Calculations on Pr3Ga3Ge2O10S3 (P-62c) (on the r2SCAN structure) with TASK (remark: 4f levels left out) yield a calculated band gap of 4.66 eV.
Calculations on diindium tritelluride (#44) with revPBE+D3 yield a volume of 34.5 Å³/atom. Experiment gives In2Te3 (F-43m) a volume of 35.18 Å³/atom (diffraction).
Calculations on BiVO2(SeO3)2 (#14) with revTPSS yield a calculated least direct gap of 2.48 eV.
With GGA-PBE, we obtain for YbP (Fm-3m) an isotropic shear modulus of 39.4 GPa, an isotropic Young's modulus of 98.7 GPa, an isotropic Poisson's ratio of 0.253, an elastic constant C11 of 165 GPa, an elastic constant C12 of 17.1 GPa and an elastic constant C13 of 17.1 GPa. As measured, YbP (Fm-3m) has a C11 of 270.3 GPa (NaCl structure, single crystal, Brillouin scattering) and a C12 of 150.4 GPa (NaCl structure, single crystal, Brillouin scattering).